First-principles data

- Cu2C2N2SeS [P3m1]: PBEsol ΔH_f 0.22 eV per atom
- SrMgCr2O8 [I-4m2]: r2SCAN ΔH_f -2.30 eV per atom
- CoNi3Ge2 [P3m1]: r2SCAN (remark: doubtful: it includes the strain energy of another functional's geometry) ΔH_f -0.17 eV per atom
- Ti4GaC2Se [P-6m2]: LDA (remark: doubtful: it includes the strain energy of another functional's geometry) ΔH_f -1.00 eV per atom
- RhCo3Ag [R3m]: vdW-DF-cx (remark: doubtful: it includes the strain energy of another functional's geometry) ΔH_f 0.25 eV per atom
- Ta3WCo8 [R3m], spins ferromagnetic: optB86b-vdW (remark: doubtful: it includes the strain energy of another functional's geometry) ΔH_f -0.19 eV per atom
- UCo5Si3 [P4/mmm]: rev-vdW-DF2 (remark: doubtful: it includes the strain energy of another functional's geometry) ΔH_f -0.43 eV per atom
- Ba2La2ZnW2O12 [R-3]: WC (remark: doubtful: it includes the strain energy of another functional's geometry) ΔH_f -2.78 eV per atom
- HgMnSSe [Cm]: PBEsol ΔH_f -0.25 eV per atom
- Mn2Co5Pt [P4mm]: PET-OMat-S (machine-learned potential) ΔH_f -0.02 eV per atom
- BeCu2PbTe4 [I-4]: PBEsol ΔH_f -0.10 eV per atom
- C3H3BrN2O3 [P21/m]: LDA (remark: doubtful: it includes the strain energy of another functional's geometry) ΔH_f -0.29 eV per atom
- InAl3PAs3 [P3m1]: WC (remark: doubtful: it includes the strain energy of another functional's geometry) ΔH_f -0.40 eV per atom
- Li2Al2Se3Te [Pm]: HSE06+D3(BJ) (remark: doubtful: it includes the strain energy of another functional's geometry) ΔH_f -0.93 eV per atom
- Sr2MgI6 [C2/m]: r²SCAN+D3(BJ) ΔH_f -1.93 eV per atom
- AuSn4 [I41/a]: PBEsol ΔH_f -0.09 eV per atom; vs experimental value: AuSn4 (Aea2): formation enthalpy = -39.5 kJ/mol, or -0.08188 eV/atom (solution calorimetry)
- ZrAgF6 [Fm-3m]: PBEsol ΔH_f -2.68 eV per atom
- HfTiS4 [C2/m]: LDA ΔH_f -1.77 eV per atom
- Ga3PAsSb [P3m1], P3m1-ordered, unlike-pair fraction 17%: r2SCAN ΔH_f -0.34 eV per atom
- CdInPS [R3m]: HSE06 ΔH_f -0.53 eV per atom
- SrAuAl [Pnma]: PBEsol ΔH_f -0.62 eV per atom
- SnHg4S5 [P3m1]: r2SCAN (remark: doubtful) ΔH_f -0.18 eV per atom
- K3O4F [I4/mmm]: WC (remark: doubtful: it includes the strain energy of another functional's geometry) ΔH_f -1.41 eV per atom
- CoNiCl6 [R3m]: rev-vdW-DF2 ΔH_f -0.69 eV per atom